Simulation summary

compound & symmetry & case & theory & result & expt. \\
\hline
WMoS4 & P-3m1 & +1% biaxial strain in the (0001) plane, other dimensions held & r²SCAN+D3(BJ)+SOC & calculated energy band gap 0.75 eV & unstrained WMoS4 (alloy, P63/mmc): band gap 1.4 eV (photoluminescence at ambient conditions) \\
Bi4GaAlSb6 & Pm & - & r2SCAN & DOS within ~0.4 eV of EF 0.277 states/eV per atom & - \\
Ga2AlBAs4 & Pm & -1.5% strain applied along the [100] axis & MS2 & calculated smallest direct gap 1.008 eV & - \\
ordered In0.5Ga0.5O & P63/mmc & - & PBEsol & volume per atom 12.7 Å3/atom & - \\